Computed values

crystal  symmetry  case  lab value  method  result
zinc-blende boron monophosphide  F-43m  -  density = 2.97 g/cm³ (cubic), a = 4.538 Å (zincblende, 298 K)  GGA-PBE  mass density 2.945 g/cc; mean NN distance 1.971 angstrom; unit-cell edge length a 4.551 angstrom; P-site bond length averaged over the 4 nearest neighbours 1.971 angstrom
SnGe3O4  Cmmm  -  -  GGA-PBE  mass density 5.800 g/cc; mean NN distance 2.399 angstrom; unit-cell edge length a 6.901 angstrom; lattice parameter b 9.717 angstrom; c 3.421 angstrom; O-site bond length averaged over the 6 nearest neighbours 2.430 angstrom
HgCd3S2Se2  P3m1  -  -  GGA-PBEsol  mass density 5.914 g/cc; mean NN distance 2.567 angstrom; unit-cell edge length a 4.225 angstrom; c 13.80 angstrom; Cd-site bond length averaged over the 4 nearest neighbours 2.588 angstrom
KBi<sub>4</sub>O<sub>6</sub>I  P6/mmm  -  -  GGA-PBEsol  mass density 5.993 g/cc; mean NN distance 2.352 angstrom; unit-cell edge length a 6.023 angstrom; c 9.682 angstrom; Bi-site bond length averaged over the 3 nearest neighbours 2.075 angstrom
cubic Laves phase ZrMo<sub>2</sub>  -  +1.6% uniaxial strain along [110]  unstrained ZrMo2 (C15 Laves, Fd-3m): density = 8605 kg/m³, or 8.605 g/cm³ (polycrystal, theoretical density from lattice constant, XRD)  r²SCAN  mass density 8.536 g/cc; mean NN distance 2.829 angstrom; minimum first-shell distance around Zr 3.128 angstrom; first-shell Zr bond distance (max.) 3.315 angstrom; mean transverse normal strain -0.550 %
rock-salt carborundum  Fm-3m  -  SiC (α (hexagonal), P63mc): density = 3.217 g/cm³  GGA-PBEsol  mass density 4.050 g/cc; mean NN distance 2.018 angstrom; unit-cell edge length a 4.036 angstrom; minimum pair distance r<sub>min</sub> around Si sites 2.018 angstrom
NbW<sub>2</sub>TiSe<sub>8</sub>  Pmm2  -  -  r2SCAN+rVV10  mass density 7.344 g/cc; mean NN distance 2.542 angstrom; unit-cell edge length a 3.376 angstrom; lattice parameter b 12.96 angstrom; c 5.892 angstrom; Ti-site bond length averaged over the 6 nearest neighbours 2.565 angstrom
AgIr3Ni2  P3m1  -  -  GGA-PBEsol  mass density 16.46 g/cc; mean NN distance 2.556 angstrom; unit-cell edge length a 2.685 angstrom; c 12.96 angstrom; Ag-site bond length averaged over the 12 nearest neighbours 2.784 angstrom
LaScAl<sub>2</sub>O<sub>6</sub>  P2<sub>1</sub>/c  -  -  GGA-PBE  mass density 4.498 g/cc; mean NN distance 1.876 angstrom; unit-cell edge length a 8.879 angstrom; lattice parameter b 5.251 angstrom; c 5.313 angstrom; angle between the a and c axes of the conventional cell 95.80 degrees
CaSrCuO<sub>3</sub>  Imm2  -  -  LDA  mass density 5.163 g/cc; mean NN distance 2.058 angstrom; unit-cell edge length a 3.320 angstrom; lattice parameter b 3.818 angstrom; c 12.14 angstrom; Ca-site bond length averaged over the 7 nearest neighbours 2.461 angstrom
ZrGeSiO<sub>6</sub>  P2  -  -  GGA-PBE  mass density 2.856 g/cc; mean NN distance 1.708 angstrom; unit-cell edge length a 5.357 angstrom; lattice parameter b 6.167 angstrom; c 5.690 angstrom; angle between the a and c axes of the conventional cell 117.1 degrees
Zr<sub>2</sub>SiPb  Pmn2<sub>1</sub>  -  -  GGA-PBEsol  mass density 8.410 g/cc; mean NN distance 2.739 angstrom; unit-cell edge length a 3.943 angstrom; lattice parameter b 7.401 angstrom; c 5.652 angstrom; Pb-site bond length averaged over the 9 nearest neighbours 2.936 angstrom
NbAl3  Cmmm  -  NbAl3 (I4/mmm): density = 4.5 g/cm³  r²SCAN  mass density 4.449 g/cc; mean NN distance 2.727 angstrom; unit-cell edge length a 5.453 angstrom; lattice parameter b 8.330 angstrom; c 2.857 angstrom; Nb-site bond length averaged over the 12 nearest neighbours 2.844 angstrom
TiFe<sub>6</sub>Ge<sub>6</sub>  P6/mmm  -  a = 5.027, c = 8.026 Å (powder X-ray diffraction)  GGA-PBE  mass density 7.744 g/cc; mean NN distance 2.513 angstrom; unit-cell edge length a 5.017 angstrom; c 8.054 angstrom; Ti-site bond length averaged over the 20 nearest neighbours 3.066 angstrom
FeSi-type osmium monosilicide  P2<sub>1</sub>3  -  density = 13.71 g/cm³ (FeSi type), a = 4.729 Å  GGA-PBE  mass density 13.22 g/cc; mean NN distance 2.391 angstrom; unit-cell edge length a 4.787 angstrom; Os-site bond length averaged over the 13 nearest neighbours 2.740 angstrom
Ca<sub>4</sub>SnBi  P4mm  -  -  r²SCAN  mass density 4.044 g/cc; mean NN distance 3.212 angstrom; unit-cell edge length a 4.885 angstrom; c 8.396 angstrom; Sn-site bond length averaged over the 9 nearest neighbours 3.361 angstrom
CoNi<sub>2</sub>Al<sub>6</sub>  I4/mmm  -  -  GGA-PBEsol  mass density 4.189 g/cc; mean NN distance 2.431 angstrom; unit-cell edge length a 3.980 angstrom; c 16.93 angstrom; average distance from the Al site to its first coordination shell 2.626 angstrom
hcp palladium  P6<sub>3</sub>/mmc  -  Pd (cubic, Fm-3m): density = 12 g/cm³ (293 K)  GGA-PBE  mass density 11.49 g/cc; mean NN distance 2.766 angstrom; unit-cell edge length a 2.766 angstrom; c 4.641 angstrom; minimum pair distance r<sub>min</sub> around Pd sites 2.766 angstrom
cubic caesium lead fluoride  Pm-3m  -0.75% biaxial strain in the (001) plane  unstrained CsPbF3 (Pm-3m): density = 6 g/cm³  GGA-PBE  mass density 5.668 g/cc; mean NN distance 2.639 angstrom; minimum first-shell distance around Cs 3.439 angstrom; first-shell Cs bond distance (max.) 3.458 angstrom; out-of-plane strain normal to (001) 0.360 %
Sr<sub>2</sub>Pd<sub>2</sub>Mg  C2/c  -  -  r²SCAN  mass density 5.313 g/cc; mean NN distance 2.915 angstrom; unit-cell edge length a 10.52 angstrom; lattice parameter b 6.094 angstrom; c 8.258 angstrom; angle between the a and c axes of the conventional cell 103.1 degrees
MgCuAl4O8  F-43m  -  -  GGA-PBEsol  mass density 4.044 g/cc; mean NN distance 1.922 angstrom; unit-cell edge length a 8.102 angstrom; Cu-site bond length averaged over the 4 nearest neighbours 1.952 angstrom
Au2Cu  P63/mmc  -  -  GGA-PBEsol  mass density 16.52 g/cc; mean NN distance 2.607 angstrom; unit-cell edge length a 4.438 angstrom; c 5.391 angstrom; Cu-site bond length averaged over the 11 nearest neighbours 2.768 angstrom
β-lithium orthoarsenate  -  -  density = 3.07 g/cm³ (orthorhombic, 288 K), a = 6.276 Å (powder X-ray diffraction, on the paper's own axes)  GGA-PBE  mass density 3.058 g/cc; mean NN distance 1.817 angstrom; unit-cell edge length a 6.335 angstrom; lattice parameter b 5.446 angstrom; c 5.029 angstrom; As-site bond length averaged over the 4 nearest neighbours 1.727 angstrom
tungsten(VI) sulfide (WS<sub>3</sub>)  P4/nmm  -  -  GGA-PBEsol  mass density 3.991 g/cc; mean NN distance 2.211 angstrom; unit-cell edge length a 6.312 angstrom; c 5.849 angstrom; average distance from the S site to its first coordination shell 2.267 angstrom
Cu2InGaS4  I-4  -  -  GGA-PBEsol  mass density 4.640 g/cc; mean NN distance 2.309 angstrom; unit-cell edge length a 5.394 angstrom; c 10.82 angstrom; S-site bond length averaged over the 4 nearest neighbours 2.341 angstrom
face-centered cubic elemental magnesium  -  -  Mg (HCP, P63/mmc): density = 1.74 g/cm³ (298 K)  GGA-PBE  mass density 1.756 g/cc; mean NN distance 3.191 angstrom; unit-cell edge length a 4.513 angstrom; Mg-site bond length averaged over the 12 nearest neighbours 3.191 angstrom
Ge<sub>2</sub>S<sub>3</sub>Se  P3m1  -  -  rev-vdW-DF2  mass density 4.302 g/cc; mean NN distance 2.461 angstrom; unit-cell edge length a 3.475 angstrom; c 11.83 angstrom; Ge-site bond length averaged over the 6 nearest neighbours 2.470 angstrom
Re<sub>3</sub>SnS<sub>6</sub>Se<sub>2</sub>  Pm  -  -  PBE+D3(BJ)  mass density 7.439 g/cc; mean NN distance 2.425 angstrom; unit-cell edge length a 6.087 angstrom; lattice parameter b 3.180 angstrom; c 11.85 angstrom; angle between the a and c axes of the conventional cell 90.76 degrees
Li<sub>2</sub>RhAl  F-43m  -  a = 6.011 Å (diffraction)  GGA-PBEsol  mass density 4.568 g/cc; mean NN distance 2.570 angstrom; unit-cell edge length a 5.935 angstrom; Al-site bond length averaged over the 8 nearest neighbours 2.570 angstrom
PbSnSe<sub>2</sub>  R-3m  -  -  GGA-PBE  mass density 6.940 g/cc; mean NN distance 3.055 angstrom; unit-cell edge length a 4.341 angstrom; c 21.28 angstrom; Se-site bond length averaged over the 6 nearest neighbours 3.071 angstrom
Co<sub>2</sub>PtPd  I4/mmm  -  -  GGA-PBE  mass density 13.01 g/cc; mean NN distance 2.658 angstrom; unit-cell edge length a 3.790 angstrom; c 7.453 angstrom; Co-site bond length averaged over the 12 nearest neighbours 2.665 angstrom
CaBaTi<sub>2</sub>O<sub>6</sub>  P4mm  -  -  GGA-PBEsol  mass density 5.072 g/cc; mean NN distance 2.058 angstrom; unit-cell edge length a 3.907 angstrom; Ba-site bond length averaged over the 8 nearest neighbours 2.776 angstrom